Computed values

We ran PBE on C1 Mo1 Ti1 [No. 156] ((10-10) biaxial strain, ε = -2.4%) and found that its volume per atom is 12.3 Å³ per atom.
We ran MACE-MPA-0 (machine-learned potential) on Ag1 Al2 Ni1 [No. 160] and found that its volume per atom is 15.0 Å³ per atom.
We ran r2SCAN on Co4 Ni1 Si10 [No. 12] and found that its volume per atom is 12.6 Å³ per atom.
We ran PBEsol on TiPdGe [P-62m] and found that its volume per atom is 15.2 Å³ per atom. In the lab, TiPdGe (P-62m) shows a volume of 15.52 Å³/atom (293 K, diffraction).
When Br1 Cs1 I2 Pb1 [No. 47] (Pmmm initial structure) is calculated with PBEsol, the volume per atom is 43.8 Å³ per atom. In the lab, Br1 Cs1 I2 Pb1 (P21/m) shows a volume of 48.16 Å³/atom (295 K, diffraction).
We ran PBEsol on ordered Ga0.6Al0.4As0.8Sb0.2 [No. 160] ((0001) biaxial strain, ε = +1.6%) and found that its volume per atom is 24.6 Å³ per atom.
We ran LDA on Al2 As3 Ga4 N3 [No. 156] ((0001) biaxial strain, ε = -2%) and found that its volume per atom is 15.5 Å³ per atom.
We ran PET-OMat-S+D3(BJ) (machine-learned potential) on ordered Ge1.5Si1.5N4 [No. 5] (uniaxial strain ε = -2.4% along [001]) and found that its volume per atom is 10.4 Å³ per atom.
When As1 Hg1 K2 [No. 194] ((10-10) biaxial strain, ε = +1%) is calculated with PET-MAD-S 1.6 (machine-learned potential), the volume per atom is 31.7 Å³ per atom.
When ordered In0.25Al0.75 [No. 187] is calculated with PET-MAD-S 1.6 (machine-learned potential), the volume per atom is 18.5 Å³ per atom.
We ran PET-OMAD-S (machine-learned potential) on Al1 Cu1 [No. 187] and found that its volume per atom is 13.2 Å³ per atom. Experimentally, Al1 Cu1 (C2/m) has a volume of 14.03 Å³/atom (diffraction).
When O5 V1 W1 [No. 107] is calculated with r2SCAN, the volume per atom is 16.6 Å³ per atom.
When Sr2HfZrN4 [C2/m] (+3% uniaxial strain along [100]) is calculated with PET-OMat-S (machine-learned potential), the volume per atom is 14.9 Å³ per atom.
When ordered LiTa0.5Nb0.5O3 [No. 225] is calculated with PBEsol, the volume per atom is 12.1 Å³ per atom.
We ran PBEsol on NiAs-type NiSb (uniaxial strain ε = +2% along [0001]) and found that its volume per atom is 17.0 Å³ per atom. In the lab, unstrained NiSb (P63/mmc) shows a volume of 17.22 Å³/atom (diffraction).
When NiAs-type SnCu is calculated with r2SCAN, the volume per atom is 18.6 Å³ per atom. As measured, it has a volume of 19.33 Å³/atom (diffraction).
When L12 Pt3Zn [Pm-3m] is calculated with PBE, the volume per atom is 15.2 Å³ per atom. When it is measured, the volume is 14.75 Å³/atom (diffraction).
When ordered Zr0.25Hf0.5Ti0.25O2 [No. 21] is calculated with MACE-MPA-0 (machine-learned potential), the volume per atom is 13.8 Å³ per atom.
When Co2 Ni3 Tb1 [No. 65] ((100) biaxial strain, ε = -1%) is calculated with PBEsol, the volume per atom is 12.8 Å³ per atom.
We ran PW91 on ε-Fe (remark: doubtful) and found that its volume per atom is 10.3 Å³ per atom. When Fe (Im-3m) is measured, the volume is 11.70 Å³/atom (8 K, diffraction).
When δ′-Ti2N [No. 141] ((100) biaxial strain, ε = -1.5%) is calculated with PBE, the volume per atom is 12.5 Å³ per atom. Experimentally, unstrained Ti2N (I41/amd) has a volume of 12.58 Å³/atom (diffraction).
When ordered Mg0.75Zn0.25O [No. 166] (at p = 6 GPa) is calculated with PBE, the volume per atom is 9.6 Å³ per atom.
We ran GFN1-xTB (tight binding) on hcp Ir [P63/mmc] (-3% biaxial strain in the (11-20) plane) and found that its volume per atom is 14.9 Å³ per atom. Experiment gives unstrained Ir (Fm-3m) a volume of 14.15 Å³/atom (diffraction).
We ran WC on Br2 Cs4 F1 H1 [No. 65] and found that its volume per atom is 33.9 Å³ per atom.